DFT results

When titanium oxybromide (Pmmn) is calculated with MS2, the mean atomic volume is 19.9 A^3/atom. Experiment gives it a volume of 18.77 Å³/atom (diffraction).
We ran DFT (r2SCAN) on Li2MoO4 (R-3) and found that its optical permittivity ε_opt is 2.79.
When corundum-type vanadium sesquioxide is calculated with hybrid DFT (HSE06), the computed band-gap energy is 2.05 eV. As measured, V2O3 (C2/c) has a band gap of 0.6 eV (at an unstated temperature).
When LiSn2As2 (R-3m) is calculated with optB86b-vdW, the sound velocity, longitudinal is 3.43 km s⁻¹, the vT is 1.92 km s⁻¹ and the ΘD is 217 K.
When NaBO2 (R-3c) is calculated with PET-MAD (a learned potential that was trained on r2SCAN), at its own relaxed structure and not DFT's, the enthalpy of formation is -2.44 eV atom⁻¹. Measurements on it find a formation enthalpy of -975.7 kJ/mol (298 K).
We ran RPBE on rhombohedral boron carbide (R3̄m) and found that its mean atomic volume is 7.5 A^3/atom.
When zircon-type lutetium phosphate (I4₁/amd) is calculated with r2SCAN+D4, the computed band-gap energy is 6.93 eV. Experiment gives it a band gap of 8.27 eV (approximate value).
When spinel mercury chromium sulfide (at the r²SCAN equilibrium geometry) is calculated with hybrid DFT (HSE06), the computed band-gap energy is 1.01 eV. In the lab, it shows an optical gap of 1.4 eV (optical absorption edge).
We ran DD-r2SCANH with spin-orbit coupling on zircon-type LuVO4 (I41/amd) (on the r2SCAN structure) and found that its computed direct gap Eg^dir is 5.45 eV. Experiment gives it a band gap of 3.8 eV (single crystal).
We ran r2SCAN+D3 on pyrochlore yttrium dititanate (Fd3̄m) and found that its computed band-gap energy is 3.31 eV.
When Li2In2GeSe6 (Cc) is calculated with DFT-PBEsol, the enthalpy of formation is -0.67 eV atom⁻¹.
When Sr2ZnSn2OS6 (P-421m) is calculated with HSEsol, the lattice parameter a is 9.613 angstrom and the length of lattice vector c is 6.283 angstrom. As measured, it has a = 9.664, c = 6.33 Å (tetragonal).
We ran DFT (r2SCAN) on sillenite Bi₁₂GeO₂₀ and found that its lattice parameter a is 10.196 angstrom. Measurements on it find a = 10.146 Å (cubic, 298 K).
We ran PBE+D3 on calcite CaCO3 (R-3c) and found that its enthalpy of formation is -2.33 eV atom⁻¹. Experiment gives it a formation enthalpy of -1206.9 kJ/mol (limestone (calcite), 298.15 K).
When gillespite I (BaFeSi₄O₁₀) is calculated with vdW-DF3-opt2 (remark: in its own antiferromagnetic order), the net spin moment is 0.00 μB/atom.
We ran hybrid DFT (HSE06) on gadolinium scandate (Pnma) (at the r²SCAN equilibrium geometry) and found that its computed band-gap energy is 6.18 eV.
We ran B3LYP on antimony telluroiodide (C2/m) (remark: it relaxed far from the starting structure) and found that its computed band-gap energy is 2.01 eV. Experiment gives SbTeI (phase not stated) an optical gap of 1.25 eV (along c, light polarised E parallel to c).
When Cd1 Eu1 Ge1 Se4 (Ama2) is calculated with r2SCAN+rVV10 (remark: in its own antiferromagnetic order), the net spin moment is 0.00 μB/atom.
We ran r2SCAN0 on lead fluoride (Fm3̄m) (remark: without LO-TO splitting) and found that its maximum zone-center phonon frequency (no LO-TO splitting) is 251 cm^-1. In experiments on it, the highest zone-centre phonon is 257 cm⁻¹ (300 K, Raman scattering).
When Pb2VO2(SeO3)2Cl (P21) (on the r2SCAN structure) is calculated with an optimally tuned hybrid with spin-orbit coupling, the computed band-gap energy is 3.04 eV. When Pb2VO2(SeO3)2Cl (monoclinic) is measured, the band gap is 2.41 eV.
We ran RPBE on brown phase BaNd₂CuO₅ (remark: 4f moments left out) and found that its Cu spin moment is 0.55 Bohr magnetons.
When L12 FePt₃ is calculated with DFT (LDA), the enthalpy of formation is -0.13 eV atom⁻¹. When it is measured, the formation enthalpy is -82.78 kJ/mol (high-temperature direct synthesis calorimetry).
When jalpaite Ag₃CuS₂ is calculated with r2SCAN0, the lattice parameter a is 8.721 angstrom and the length of lattice vector c is 11.800 angstrom. When it is measured, a = 8.663, c = 11.743 Å (jalpaite).
When B3 Cd4 Lu1 O10 (Cm) is calculated with B3LYP, the mean atomic volume is 12.2 A^3/atom. When B3 Cd4 Lu1 O10 (Cm) is measured, the volume is 11.77 Å³/atom (293 K, diffraction).
We ran PBE+U on beta-sodium ferrite and found that its mean atomic volume is 14.1 A^3/atom. Experiment gives it a volume of 13.60 Å³/atom (diffraction).
When chalcopyrite CuInSe2 (I-42d) is calculated with DFT-PBE, the c33 is 71.2 GPa, the c44 is 30.5 GPa and the c66 is 30.4 GPa.
When bismuthinite (Bi2S3) (Pnma) is calculated with r2SCAN0 (remark: the highest of several in any direction), the Γ-point LO phonon wavenumber is 326 cm^-1.
When As2 Cd4 I3 (Pa3̄) is calculated with DFT (r2SCAN), the lattice parameter a is 13.140 angstrom. Measurements on As2 Cd4 I3 (Pa-3) find a = 12.993 Å (diffraction).
We ran DFT (r2SCAN) on omeiite (OsAs₂) (Pnnm) and found that its enthalpy of formation is -0.29 eV atom⁻¹.
When kagome-staircase nickel orthovanadate is calculated with optB88-vdW (remark: in its own antiferromagnetic order), the net spin moment is 0.00 μB/atom.
We ran BLYP on A15 V₃Sn and found that its V spin moment is 0.00 Bohr magnetons.
We ran optB88-vdW on lacunar spinel AlV₄S₈ (F4̄3m) and found that its lattice parameter a is 9.706 angstrom. As measured, it has a = 9.688 Å (single crystal, single-crystal X-ray diffraction).